Computed values

With SevenNet-l3i5 (machine-learned potential), we obtain for Ag2YInSe4 in I-4, tetragonal (remark: without LO-TO splitting) a maximum zone-center phonon frequency (no LO-TO splitting) of 209 1/cm. Calculations on PbSnSTe in R3m, rhombohedral (ε_biax = -0.5% in the (0001) plane) with DFT (PBEsol) yield an a of 4.291 Å, a unit-cell parameter c of 21.15 Å, a crystallographic density Dx of 7.174 g/cm³, an avg. NN distance rNN of 2.971 Å, a distance from tin to the closest atom in its first coordination shell of 2.897 Å and a longest Sn–neighbour distance in the first coordination sphere of 3.118 Å. Calculations on wurtzite mercuric sulfide (wurtzite-type initial configuration) with DFT (PBEsol) yield a VRH shear modulus G of 15.68 GPa, a Hill-averaged Young's modulus of 43.24 GPa, an elastic tensor component C11 of 82.43 GPa, an elastic tensor component C12 of 52.68 GPa, an elastic tensor component C13 of 43.58 GPa and an elastic tensor component C33 of 92.39 GPa. Calculations on NaAsSeTe in P3m1, trigonal with AM05 yield a conduction-band effective mass of 0.26 m₀. Calculations on Al2PBr in P-6m2 with rev-vdW-DF2 yield an atomic volume of 25.5 A^3/atom. Calculations on In2Ga3AlN6 in P3m1, trigonal with PBE+D3(BJ) yield an atomic volume of 12.8 A^3/atom. With GFN1-xTB (tight binding), we obtain for cubic indium(III) nitride (-1.5% uniaxial strain parallel to [110]) an E_strain of 1.028 meV per atom and an axial stress under uniaxial loading (tensile positive) of -1.273 GPa. Calculations on stannic oxide in P3_221, trigonal with SevenNet-0+D3(BJ) (machine-learned potential) yield an atomic volume of 15.8 A^3/atom. When SnO2 (P42/mnm) is measured, the volume is 11.92 Å³/atom (diffraction). With DFT (PBE), we obtain for tantalum(IV) oxide in I4_1/amd, tetragonal an enthalpy of formation of -2.55 eV per atom. With DFT (PBEsol), we obtain for tetragonal strontium dicarbide in I4/mmm, tetragonal (+1% uniaxial strain parallel to [001]) a calculated Eg^dir of 2.248 eV. With PBE+U, we obtain for CrVOF5 in P1, triclinic an a of 5.224 Å, a lattice parameter b of 5.224 Å and a unit-cell parameter c of 13.41 Å. With WC, we obtain for Al3As2Sb in P3m1, trigonal ((0001) biaxial strain, ε∥ = +1%, ε⊥ = 0) (remark: doubtful: the gap is so narrow that the bands may be inverted) a direction-averaged hole mass mh (harmonic mean) of 0.259 m₀.